When CoAu2SnIn intermetallic (space group No. 156) is calculated with MACE-MPA-0 (machine-learned potential), the formation energy is 0.0 eV per atom.
When MoMnRuZn (space group F-43m) is calculated with MACE-MPA-0 (machine-learned potential), the volume is 14 Å³ per atom.
When YCoAlGa intermetallic (space group No. 36) is calculated with HSE06, the formation energy is -0.4 eV per atom.
We ran rev-vdW-DF2 on the zirconium tin selenide ZrSnSe4 (space group No. 10) and found that its density of states within about 0.2 eV of the Fermi level is 0.292 states/eV per atom.
We ran PET-OMat-S (machine-learned potential) on Sc2Cu2GeSiSb2 (space group No. 115) and found that its shear modulus (Hill average) is 43.82 GPa, its Young's modulus (Hill average) is 111.7 GPa, its elastic constant C11 is 136.3 GPa, its elastic constant C12 is 64.40 GPa, its elastic constant C13 is 59.52 GPa and its elastic constant C33 is 110.0 GPa.
We ran rev-vdW-DF2 on Cr2Se2ClI (space group No. 25) and found that its formation energy is -0.7 eV per atom.
When the nickel telluride Ni3Te4 (space group No. 12) is calculated with r2SCAN, the density is 8.005 g/cm³, the mean distance to the nearest neighbour is 2.607 Å, the lattice constant a is 12.65 Å, the lattice constant b is 3.956 Å, the lattice constant c is 6.713 Å and the β of the conventional cell is 122.0 °.
Experimentally, MgBr2 (P-3m1) has a band gap of 8.2 eV. We ran HSE06 on magnesium bromide (space group No. 122) and found that its theoretical band gap is 5.5 eV.
When NaLi3O4 (space group P-1) (P-1 order with 44% unlike pairs) is calculated with r2SCAN (remark: doubtful: the cells may differ in a second way, such as a distortion that only some of them made, so their differences needn't come from the stated change), the volume is 10 Å³ per atom.
When the barium tin oxide Ba6SnO8 (space group No. 225) is calculated with HSE06, the theoretical smallest direct gap is 2.906 eV and the hole mass (harmonic mean over directions) is 1.073 m_e.
We ran vdW-DF2 on iron indium sulfide (space group No. 82) (remark: doubtful: it includes the strain energy of another functional's geometry) and found that its formation energy is -0.6 eV per atom.
When Mg3Hg3S4Se2 (space group No. 156) is calculated with HSE06, the mean electron effective mass is 0.15 electron masses.
We ran optPBE-vdW on V4Ni3Co (space group P4/mmm) (remark: doubtful: it includes the strain energy of another functional's geometry) and found that its formation energy is 0.0 eV per atom.
When BiTaS4 (space group P2/m) is calculated with r2SCAN+D3(BJ), the density is 6.129 g/cm³, the mean distance to the nearest neighbour is 2.503 Å, the lattice constant a is 5.737 Å, the lattice constant b is 3.646 Å, the lattice constant c is 6.717 Å and the β of the conventional cell is 92.30 °.
As measured, ZnO (P63mc) has an electron mass of 0.24 mₑ. We ran PBEsol on wurtzite zinc oxide (space group No. 186) and found that its mean electron effective mass is 0.14 electron masses.
We ran HSE06+D3(BJ) on TaPtS4 (space group P2/m) (at 0.5 GPa) and found that its volume is 18 Å³ per atom.
When the ruthenium cobalt nickel silicide RuCo2Ni2Si10 (space group No. 160) is calculated with revTPSS, the density of states within about 0.4 eV of the Fermi level is 0.262 states/eV per atom.
We ran PBEsol on Ca2Ag2AlSn3 intermetallic (space group No. 8) (under an applied pressure of 0.5 GPa) and found that its bulk modulus is 61 GPa.
When thoreaulite (Ta2SnO6) (-1% [010] uniaxial strain) is calculated with DD-r2SCANH, the theoretical smallest direct gap is 3.586 eV.
We ran RS-DDH on TeSO4 (space group No. 15) (under an applied pressure of 8 GPa) and found that its theoretical smallest direct gap is 4.506 eV.
We ran MACE-MPA-0 (machine-learned potential) on NiIn2S4 (space group I-4) and found that its lowest optical phonon at the zone centre (negative if imaginary) is 74.30 cm⁻¹.
We ran rev-vdW-DF2 on ReSTe (space group No. 186) (remark: without LO-TO splitting) and found that its highest zone-center phonon frequency is 370 cm⁻¹.
When the iron nickel fluoride FeNiF6 (space group No. 148) (cell parameters taken from FePdF6) is calculated with PBEsol (remark: doubtful: the cells may be in different spin or electronic states, so their differences needn't come from the stated change), the net magnetic moment is 0.7 μB per atom.
We ran DD-RSH-CAM on CsNaBi2Ti4O12 (space group No. 38) and found that its theoretical band gap is 5.3 eV.
We ran optB88-vdW on the potassium magnesium bismuth iodide KMgBiI6 (space group No. 149) and found that its theoretical smallest direct gap is 2.532 eV.
We ran PET-MAD-S 1.6 (machine-learned potential) on MoAg4 intermetallic (space group No. 139) and found that its lowest optical phonon at the zone centre (negative if imaginary) is 48.38 cm⁻¹.
When WAu5 intermetallic (space group No. 189) ((0001) biaxial strain, ε = +2.4%) is calculated with LDA, the volume is 17 Å³ per atom.
When Zr12Cu3Ni (space group I4/mmm) is calculated with MACE-MPA-0 (machine-learned potential) (remark: without LO-TO splitting), the highest zone-center phonon frequency is 170 cm⁻¹.
We ran PET-MAD-S 1.6+D3(BJ) (machine-learned potential) on Bi3SbSe2Te4 (space group No. 6) ((010) biaxial strain, ε = +2%) and found that its volume is 33 Å³ per atom.
When AlB2-type hafnium diboride (+1% [0001] uniaxial strain) is calculated with PBEsol (remark: without LO-TO splitting), the highest zone-center phonon frequency is 829 cm⁻¹.
When MnN2Se2 (space group No. 12) (spiral magnetic structure, 120° turn angle) is calculated with rev-vdW-DF2 (remark: doubtful), the energy relative to the parallel start is 3.405 meV per Mn atom.
We ran MACE-MPA-0 (machine-learned potential) on the scandium copper silver oxide Sc2CuAgO4 (space group No. 187) and found that its lowest optical phonon at the zone centre (negative if imaginary) is 36.85 cm⁻¹.